Ni2La2I (P-6m2) was studied in r2SCAN (remark: without dispersion, so weakly bound layers or chains may lie too far apart), where its lattice parameter a equals 4.121 angstrom and its unit cell dimension c equals 8.880 angstrom. In experiments on it, a = 4.139, c = 8.814 Å (296 K, X-ray diffraction).
the aqueous cleavage of the Si-O bond of Si(NH2)3-OSiH3 (a cluster model of silicon oxynitride) by HF (3 further explicit waters, etchant at 1 mol/L, associative path) was studied in PBE0-D3(BJ)/SMD//B3LYP-D4 (remark: this method missed its lab check; the change with temperature is unreliable; probably overstates the barrier, as another protonated group would leave first), where its lg(k/s⁻¹) per bond from Eyring theory at 80 °C and c(etchant) = 1 mol/L equals 1.7.
Within harmonic transition-state theory on optB88-vdW//rev-vdW-DF2, CH2NCH2* → CH2NCH* + H* on the Mo/Si-terminated (110) surface of tetragonal MoSi2 (remark: the same calculation in rev-vdW-DF2 missed its lab check on barriers) is found to have a 200 °C forward rate constant, log10(k/s⁻¹) of 8.3, a 300 °C forward rate constant, log10(k/s⁻¹) of 9.2, a 400 °C forward rate constant, log10(k/s⁻¹) of 9.8 and a log10 kb (s⁻¹ per site, unit coverages) at 300 °C of 8.7.
the reaction SiH2N(C(CH3)(NCH3))(CH3)* → Me-amd* + SiH2* on Sc/Si-terminated ScSi(010) (axes c < a < b) (Me-amd: N,N'-dimethylacetamidinate) was studied in optB88-vdW//rev-vdW-DF2 (remark: not checked against measurements; the program warned about an electronic state), where its ΔE of reaction with adsorbates at infinite separation equals -0.85 eV.
Within PBE0-D3(BJ)//ωB97X-D3(BJ), the gas-phase reaction SiCl4 + HN(CH3)2 → SiCl3N(CH3)2 + HCl (remark: the same calculation in ωB97M-V missed its lab check on activation energies) is found to have an enthalpy barrier at 298 K with respect to the free reactants on the singlet potential energy surface of 26.7 kJ mol⁻¹.
Within PBEsol on HSE06 geometries, the mean line of the regular O atoms inside the orthorhombic HfO2 in a stack of orthorhombic HfO2(100) on amorphous Al2O3 (remark: one small model of the interface) is found to have a standard deviation of the site-resolved initial-state O 1s XPS shifts of 0.19 eV.
Within HSE06-D3//r2SCAN+rVV10, GaF3 adsorbed on α-cristobalite SiO2(101) with 4.9 single silanols per nm² (coverage 0.61 per nm², intact) (remark: the same calculation in r2SCAN+rVV10 missed its lab check) is found to have an Ead (negative values indicate attraction to the surface) of -1.65 eV.
In-O bond breaking by OH⁻(aq) in In2O3 modeled as an In(OH)F(H2O)-OIn(OH)2(H2O) cluster (hydrolysis in 1 M etchant with 3 extra explicit solvent waters) was studied in ωB97M-V/SMD//B3LYP-D4 (remark: this method missed its lab check; the change with temperature is unreliable; the metal has fewer neighbors than in many solids, so may react far more easily than its film; the metal may hold too few waters; ωB97M-V's barriers on metals are below measured ones; forms with a further bridge, which can be much lower, were left out), where its Gibbs free energy of activation ΔG‡ at 80 °C for the greatest climb from the reactants or any previously reached minimum equals 36.5 kJ mol⁻¹ and its lg(k/s⁻¹) per bond from Eyring theory at 80 °C and c(etchant) = 1 mol/L equals 7.5.
A Zn atom (bonded to 4 O; 3.30 Å from the defect) at an O vacancy (charge 0; the missing O was bonded to 4 Zn; nearest metals Zn at 1.5 Å, Zn at 1.8 Å, Zn at 1.9 Å, Zn at 2.8 Å and Zn at 3.3 Å) in amorphous InGaZnO_x (In/Ga/Zn molar ratio 1/1/4) was studied in r2SCAN (remark: not checked against measurements; a learned potential made the glass; with the core hole its sign may differ), where its initial-state chemical shift of the Zn 1s binding energy from its mean in the defect-free film equals 0.03 eV and its Zn 1s BE shift (initial state only, same atom, defective minus pristine) equals -0.38 eV.
Within r2SCAN + T-matrix and Boltzmann transport, erbium incorporated on the carbon sublattice in 4H-SiC (P63mc) (4H, C k site, +3 charge state, off-center Er, resembling a vacancy–interstitial pair, free-carrier scattering neglected, defect concentration 1×10²⁰ cm⁻³) (remark: this method missed its lab check on dopants that give free carriers; the defect's scattering is probably a little low) is found to have a ⟨τph-def⁻¹⟩ at 2 THz (IFC perturbation only) of 0.51 ns⁻¹, a ⟨τph-def⁻¹⟩ at 3 THz (IFC perturbation only) of 2.9 ns⁻¹, a ⟨τph-def⁻¹⟩ at 4 THz (IFC perturbation only) of 12 ns⁻¹, a ⟨τph-def⁻¹⟩ at 6 THz (IFC perturbation only) of 190 ns⁻¹, a ⟨τph-def⁻¹⟩ at 8 THz (IFC perturbation only) of 250 ns⁻¹ and a ⟨τph-def⁻¹⟩ at 12 THz (IFC perturbation only) of 250 ns⁻¹.
Within RPBE on rescaled r2SCAN geometries, a freestanding 2.24 nm (110) film of W (Im-3m) (thickness of 10 atomic planes) (remark: not checked against measurements) is found to have an E − E_bulk per atom at 0 K of 0.280 eV atom⁻¹ and an energy relative to bulk, normalised to the nominal surface area (T = 0 K) of 3.10 J/m^2.
adsorbed CH2 on Si-terminated CoSi2(111) carrying 5.4 pre-adsorbed Cl per nm² (A = 1.12 nm²) was studied in rev-vdW-DF2 (remark: this method missed its lab check on clean surfaces; the surface itself rearranges; the layer rearranges into a lower form than its reference), where its ΔEf [CH4(g)/H2(g) reference] equals 0.71 eV and its weakening of adsorption relative to the clean surface (positive if weaker) equals -0.08 eV.
The band of the Si-Si stretch of SiH2 bonded to two Si (mixed with the Si-Si stretch of SiH3 bonded to Si; motion of the slab's own bonds; one mode per cell) at the reacting site before the step Si2H5* → SiH* + SiH4(g) (at two bonded surface atoms (Si-Si2H5 and Si-H)) on otherwise H-covered Si(110) (1.3 nm² cell) was studied in rev-vdW-DF2 (remark: less sure, as it couples to atoms that were held), where its harmonic frequency equals 446 1/cm.
Ga-doped wurtzite Al0.75Sc0.25N with Ga on 8.33% of cation sites ((0001)-oriented film at -2% biaxial strain, single Al32Sc12Ga4N48 special quasirandom structure) was studied in r2SCAN+rVV10, where its effective coordination of Al atoms equals 4.0, its mean Al bond length equals 1.886 angstrom, its effective coordination of Ga atoms equals 4.0, its mean Ga bond length equals 1.941 angstrom, its effective coordination of Sc atoms equals 4.0 and its mean Sc bond length equals 2.054 angstrom.
Within RPBE on r2SCAN geometries, the intrinsic stacking fault on the (111) plane of an fcc Ag0.833Zn0.167 random solid solution (no solute redistribution) (remark: the same calculation in r2SCAN missed its lab check) is found to have an areal fault energy of 5.5 mJ/m².
The In solute atom at the (0001) surface of Ru (P63/mmc) (type-B close-packed step (triangular microfacet) of the unreconstructed (01-19) vicinal face, alternating A and B steps at a mean spacing of 10.5 Å, In coverage of one per 8.1 Å of step) was studied in r2SCAN+rVV10 on rescaled PBEsol geometries (remark: not checked against measurements), where its energy gain on moving from the preferred terrace site to the preferred step site (positive if more stable at the step) equals 0.21 eV, its change in step formation energy per unit length when In moves from a terrace site to a step site equals -26 meV/Å, its log10 of the step-to-terrace site occupancy ratio (most stable site of each, dilute Boltzmann estimate at 25 °C) equals 3.6, its log10 of the step-to-terrace site occupancy ratio (most stable site of each, dilute Boltzmann estimate at 200 °C) equals 2.2 and its log10 of the step-to-terrace site occupancy ratio (most stable site of each, dilute Boltzmann estimate at 400 °C) equals 1.6.
Within rev-vdW-DF2, TiBr2* → TiBr* + Br* on the Al-terminated Al3Ti(110) surface (remark: the program warned about an electronic state) is found to have a transition-state Ti–Br bond length for the bond being broken of 3.49 angstrom, a magnitude of the TS imaginary frequency with the slab atoms held fixed of 22 1/cm, a transition-state net Bader charge of the adsorbate of -0.33 e and a ZPE correction to Ea,fwd of -0.01 eV.
An In atom (bonded to 4 O; to 5 O without the defect; 2.29 Å from the defect) at an O vacancy (charge +2; the missing O was bonded to 2 In and 1 Zn; nearest metals In at 1.9 Å, In at 2.3 Å, Zn at 2.4 Å, Ga at 3.4 Å and Ga at 3.5 Å) in amorphous InGaZnO4 was studied in r2SCAN (remark: not checked against measurements; a learned potential made the glass; includes a lasting rearrangement of the glass; without the cell's charged background, about 0.2 eV higher per unit of positive charge; with the core hole its sign may differ), where its initial-state chemical shift of the In 1s binding energy from its mean in the defect-free film equals -0.25 eV and its In 1s BE shift (initial state only, same atom, defective minus pristine) equals -0.01 eV.
one Se atom on free-standing pristine hexagonal bilayer SiO2 was studied in transition-state theory on rev-vdW-DF2 on r2SCAN+rVV10 geometries (remark: not checked against measurements; the atom probably desorbs more easily than it passes; rough, by a factor of ten or more; no tunnelling), where its common logarithm of the rate per second of passage over the barrier through the sheet, from where it lands, at 25 °C equals -4.9 and its common logarithm of the rate per second of passage over the barrier through the sheet, from where it lands, at 400 °C equals 4.1.
A Si atom (bonded to 2 O at 1.63 to 1.64 Å and 2 Si at 2.34 to 2.37 Å; 0.5 Å into the Si from the Si/SiO2 interface at the channel's lower face) in a stack of HfO2/SiO2 on Si(001) (model 2) was studied in HSE06 ΔSCF (remark: atoms' shifts narrowly missed their lab check; one small model of the interface; the frozen core made Si's shifts 12% too large in test molecules), where its Si 2p binding energy shift relative to the average inside the Si layer equals 1.71 eV.
AlHI* → AlI* + H* on the Al-terminated Al3Ta(110) surface was studied in harmonic transition-state theory on optB88-vdW//rev-vdW-DF2 (remark: the same calculation in rev-vdW-DF2 missed its lab check on barriers), where its 200 °C forward rate constant, log10(k/s⁻¹) equals 7.4, its 300 °C forward rate constant, log10(k/s⁻¹) equals 8.4 and its 400 °C forward rate constant, log10(k/s⁻¹) equals 9.2.
TaCl4 (C2/m) was studied in r2SCAN+rVV10//rev-vdW-DF2 (remark: not checked against measurements), where its enthalpy of formation equals -1.63 eV atom⁻¹. In the lab, it shows a formation enthalpy of -705 kJ/mol, or -1.461 eV/atom (monoclinic, 298 K).
polar o-Hf0.5Zr0.5O2 with 6.25% of the cations replaced by La and 1.56% of the O sites left vacant as compensation ((111) thin film, in-plane biaxial strain +3%, one Hf15Zr15La2O63 quasirandom supercell, homogeneous ferroelectric switching along the Pbcm path in which O²⁻ penetrates the cation planes) was studied in HSE06 on r2SCAN+rVV10 geometries (remark: not checked against measurements), where its energy barrier for polarization reversal equals 180.0 meV per formula unit.
Al on Hf's site next to interstitial F in monoclinic HfO2 (P21/c) (charge -2, on the O site with 3 Hf at 2.04 to 2.14 Å, atom: O with 1 Al at 1.83 Å, 2 Hf at 2.06 to 2.07 Å and 1 F at 2.37 Å, 1.8 Å from the defect) was studied in r2SCAN, where its QTAIM atomic charge of O in the ground state equals -1.39 e and its defect-induced change in the Bader charge on oxygen equals -0.10 e.